| compound | space group | system | theory | remark | result | observed |
|---|---|---|---|---|---|---|
| IrRhZnSi | F-43m | (110) surface, 4.2 Å film | HSEsol | - | calculated E_g 0.00 eV | - |
| Ge5 Si1 | P31m | Ga substituting for Si, 1 in every 6 substituted | OFR2 | doubtful: it includes the strain energy of another functional's geometry | substitution energy -0.08 eV | - |
| Ge1 O4 Rb4 | P-1 | - | MACE-MPA-0 (machine-learned potential) | - | bulk modulus K 31 GPa | - |
| HfMn2 | P63/mmc | - | DFT (r2SCAN) | doubtful | enthalpy of formation -0.06 eV atom⁻¹ | formation enthalpy -61 kJ/mol (give or take 0.021, by direct synthesis calorimetry) |
| 4H-AgI | P63mc | - | HISS | - | calculated minimum direct energy gap 3.035 eV; directional harmonic mean hole mass ⟨1/m_h*⟩⁻¹ 0.734 m0 | AgI (wurtzite, P63mc): band gap 2.8 eV (300 K) |
| La3Pt2Ge4 | C2/m | - | TASK | - | electronic density of states near the Fermi level (within about 0.4 eV) 0.390 states/eV per atom | - |
| Ir1 Mg1 Zn1 | I4mm | (110) surface, film thickness 4.4 Å | r2SCAN+SOC | - | electronic density of states near the Fermi level (within about 0.2 eV) 0.709 states/eV per atom | - |
| Ca1 Pd1 Zn11 | P-1 | - | WC | - | electronic density of states near the Fermi level (within about 0.4 eV) 0.322 states/eV per atom | - |
| Al3 Ge2 Pt1 Y3 | P-62m | neutral interstitial O atom, 27-atom supercell | hybrid DFT (HSE06) | - | electronic density of states near the Fermi level (within about 0.4 eV) 0.311 states/eV per atom | - |
| Ca1 F1 Se2 Y1 | P4/nmm | - | PET-MAD-S 1.6 (machine-learned potential) | - | enthalpy of formation -2.78 eV atom⁻¹ | - |
| Al1 Mg2 Na1 S3 Se1 | Cm | - | hybrid DFT (HSE06) | - | electron effective mass m* 0.27 m0 | - |
| D019 Fe3Ge | - | - | DFT (r2SCAN) | - | electronic density of states near the Fermi level (within about 0.4 eV) 0.570 states/eV per atom; spin polarization near E_F -26.10 %; largest atomic spin magnetic moment 2.667 μ_B | ordered moment 2 μB (hexagonal kagome, Mn3Sn type, for Fe) |
| Hf2 Nb1 Te8 Ti1 | P1 | - | r2SCAN+D3(BJ) | - | cell parameter a 3.838 Å; b-axis length 6.663 Å; c 13.98 Å | - |
| Ir2 Ti2 Y1 | I4/mmm | (100) surface, film thickness 4.2 Å | r2SCAN+SOC | - | electronic density of states near the Fermi level (within about 0.2 eV) 1.026 states/eV per atom | - |
| Hg1 S1 Se1 Zn1 | Pm | (010) surface, film thickness 18.1 Å | DFT (r2SCAN) | - | specific surface energy 0.23 J m-2 | - |
| hcp barium | - | neutral interstitial He atom, 36-atom cell, μ_i = μ_i(pure element) | r2SCAN+D3(BJ) | doubtful: it includes the strain energy of another functional's geometry | E_f 0.73 eV | - |